Computed values

Na2ZnSiS4 (Pc, #7) by DFT (PBEsol) → formation energy -0.96 eV per atom
RhPtZn2 (Fm-3m, #225) by DFT (r2SCAN) → magnetic moment 0.00 μB per atom
In2(BH4)Br (R3m, #160) by DFT (r2SCAN) → volume 18.7 Å³ per atom
CsRbSeO3 (P-3m1, #164) by DFT (r2SCAN) → formation energy -1.60 eV per atom
SrHg2Sn2 (C2/m, #12) by DFT (r2SCAN) → density 8.50 g/cm³, energy above competing phases -7 meV/atom, cohesive energy 2.25 eV/atom, states at Fermi level 0.20 per eV per atom
Na5In2S2 (Cmcm, #63) by r²SCAN+rVV10 → formation energy -0.88 eV per atom
TaI2ClF6 (P2_12_12, #18) by DFT (r2SCAN) → field gradient Vzz at I 211.44 10²¹ V/m², asymmetry η of the gradient at I 0.05, frequency of ¹²⁷I's highest NQR line 1054.6 MHz
CsI2Cl (Pnma, #62) by r²SCAN+rVV10 → magnetic moment 0.00 μB per atom
LiRhS2 (P-3m1, #164) by DFT (r2SCAN) → rise in the lattice thermal conductivity in r2SCAN at 300 K with one isotope of each element 1.1 %
Sc2(CN2)3 (C2/m, #12) by r²SCAN+rVV10 → volume 12.8 Å³ per atom
Na4Cd2As2O (I4/mmm, #139) by hybrid DFT (HSE06) → calculated least direct gap 0.70 eV, density 4.32 g/cm³, energy above competing phases 19 meV/atom
ScNbC2 (R-3m) by DFT (r2SCAN) → volume 11.8 Å³ per atom
sulvanite-type Cu3VTe4 (P-43m) by DFT (r2SCAN) → magnetic moment 0.00 μB per atom
KAlGeO4 (I-4, #82) by DFT (r2SCAN) → density 3.02 g/cm³, cohesive energy 5.26 eV/atom
BiCdO2Cl (P2_1/m, #11) by r²SCAN+D4 → holes' least distance to the next band, among the states near their edge 0.23 eV, hole mass in the lightest direction 1.81 mₑ, hole mass in the heaviest direction 6.22 mₑ, holes' distance to the next band at their edge 0.54 eV
Sb2AsS2 (C2/m) by r²SCAN+D4 → holes' least distance to the next band, among the states near their edge 0.53 eV, hole mass in the lightest direction 0.22 mₑ, hole mass in the heaviest direction 0.81 mₑ, holes' distance to the next band at their edge 0.62 eV, ratio of the heaviest to the lightest electron mass within the layers 1.1, electron mass in the lightest direction within the layers 0.88 mₑ
Lu2ZrO4I2 (I4/mmm, #139) by rev-vdW-DF2 → density 7.59 g/cm³
AgSeF5 (P4, #75) by DFT (r2SCAN) → density-of-states mass of the electrons 2.04 mₑ, electron mass in the lightest direction 0.50 mₑ, electron mass in the heaviest direction 4.08 mₑ, electrons' distance to the next band at their edge 1.83 eV, density-of-states mass of the holes in r2SCAN 2.47 mₑ, hole mass in the lightest direction 0.82 mₑ
Cu2MgSiTe4 (I-42m, #121) by r²SCAN+rVV10 → volume 27.4 Å³ per atom
Ba2ZrS4 (Cmce, #64) by DFT (r2SCAN) → density 4.17 g/cm³, energy above competing phases -4 meV/atom, cohesive energy 5.31 eV/atom
La2Ni2Te (P-6m2, #187) by phonons alone in PBEsol, at 300 K → mean free path of electrons at 300 K 2.2 nm
LiGeBr3 (R-3, #148) by r²SCAN+rVV10 → volume 26.1 Å³ per atom
NaMgAs (P4/nmm) by DFT (r2SCAN) → least direct gap in r2SCAN, from whose bands the model starts 1.70 eV
CuScSe2 (C2/m) by DFT (r2SCAN) → density 5.33 g/cm³, energy above competing phases -2 meV/atom, cohesive energy 4.54 eV/atom; vs experiment: CuScSe2 (trigonal, P-3): density = 5.39 g/cm³ (X-ray)
Ca2GaSn (Amm2, #38) by DFT (PBEsol) → product of λ and the phonons' mean square energy 46 meV², logarithmic mean energy of the phonons that couple 12.4 meV
ScGaAl3 (Cmmm) by DFT (r2SCAN) → resistivity at 300 K of a square wire 8 nm wide in r2SCAN 23.4 μΩ cm
K2SiP2 (Ibam) by DFT (r2SCAN) → electronic permittivity by r2SCAN 5.04
CaMg4Sb2Te2 (R-3m, #166) by rev-vdW-DF2 → calculated band gap 0.91 eV
Li2HgI4 (P-4m2) by hybrid DFT (HSE06) → magnetic moment 0.00 μB per atom
NaCuThTeS2 (Cmcm) by r²SCAN, of the electrons alone → refractive index 2.415
KBO2 (R-3m, #166) by HSE06, of the electrons alone, at long wavelengths → birefringence 0.120, refractive index 1.381; vs experiment: KBO2 (hexagonal, R-3c): refractive index = 1.45 (at 589 nm, along c)
CaPtSi3 (I4mm, #107) by anisotropic Eliashberg theory in PBEsol → superconducting temperature by anisotropic Eliashberg theory 0.9 K; vs experiment: superconducting temperature = 2.3 K (from the heat capacity's onset, on a polycrystal with impurity phases)